Simulation summary

formula & symmetry & case & method & remark & result & measured \\
\hline
CrAsSe₄ & C2/m & collinear up-up-down state & HSE06 hybrid DFT & - & net magnetic moment 0.11 μB/atom & - \\
NaNCO & R3m & P = 12 GPa & DFT-LDA & without LO-TO splitting & highest zone-center phonon frequency 2393 cm-1 & - \\
ZnSe & P6₃mc & starting from P63mc structure 1 & MS2 & doubtful: it includes the strain energy of another functional's geometry & formation energy -0.66 eV/atom & ZnSe (F-43m): formation enthalpy = -163 kJ/mol \\
CaIrO3-type Ga₂O₃ & - & - & r2SCAN meta-GGA & - & density 6.715 g/cm³; mean distance to the nearest neighbour 1.956 Å; lattice constant a 2.782 Å; lattice constant b 9.265 Å; lattice constant c 7.193 Å; mean distance from the Ga site to its 6 nearest neighbours 2.030 Å & Ga2O3 (α, R-3c): density = 6.46 g/cm³ \\
ordered Zr₀.₅Ti₁.₅CoSi & Pm & with the lattice vectors of ZrTi₃Co₂Ge₂ & r2SCAN meta-GGA & - & reflectance at 589 nm 55.95 %; refractive index at 589 nm 3.381; extinction coefficient at 589 nm 3.392; refractive index at 193 nm 1.644; extinction coefficient at 193 nm 2.022 & - \\
NaAu₅Zn & I-4m2 & with the lattice vectors of SrAu₅Zn & BLYP & doubtful: the k-mesh, or the interpolation on it, may be too coarse & density of states within about 0.2 eV of the Fermi level 0.295 states/eV per atom & - \\
YRhH₆ & R-3m & - & DFT (PBEsol) & - & hole mass (harmonic mean over directions) 0.222 m_e & - \\
ZrRuCoIn & F-43m & - & MACE-MPA-0 (machine-learned potential) & without LO-TO splitting & highest zone-center phonon frequency 197 cm-1 & - \\
ordered AgBS₁.₅Se₀.₅ & P1 & 40% unlike-species pairs, P1 ordering & DFT (PBEsol) & - & volume 16.3 Å³/atom & - \\
AlGa₅N₅As & P3m1 & P = 3 GPa & r2SCAN+rVV10 & doubtful: the k-mesh, or the interpolation on it, may be too coarse & density of states within about 0.4 eV of the Fermi level 0.084 states/eV per atom & - \\
In₂Se₃ & R-3m & P = 2 GPa & WC & - & calculated band gap 0.00 eV & In2Se3 (β, R-3m) at ambient pressure: band gap = 1.42 eV (single crystal, extrapolated to 0 K, assuming intrinsic conduction, electrical conductivity) \\
MgLa₂FeO₆ & C2/m & P = 6 GPa & r2SCAN meta-GGA & - & lattice constant a 9.318 Å; lattice constant b 5.373 Å; lattice constant c 5.450 Å; density 6.780 g/cm³; mean distance to the nearest neighbour 1.986 Å; change in volume -3.170 % & - \\
LaGaPBi & C222₁ & - & HSE06 hybrid DFT & - & calculated band gap 0.00 eV & - \\
Na₂LiCoH₆ & P-3m1 & - & DFT-LDA & - & formation energy -0.42 eV/atom & - \\
γ-CuBr & F-43m & - & DFT (PBEsol) & - & volume 22.1 Å³/atom & volume = 23.09 Å³/atom (diffraction) \\
FeCoPdNi & P2/m & ε_biax = +0.5% in the (001) plane & WC & - & density of states within about 0.2 eV of the Fermi level 0.925 states/eV per atom; mean Fermi velocity 3.178 10⁵ m/s; spin polarisation near the Fermi level -68.50 %; largest spin moment on one atom 2.909 μB; energy relative to the unstrained cell 0.886 meV/atom; mean in-plane stress, positive in tension 2.212 GPa & - \\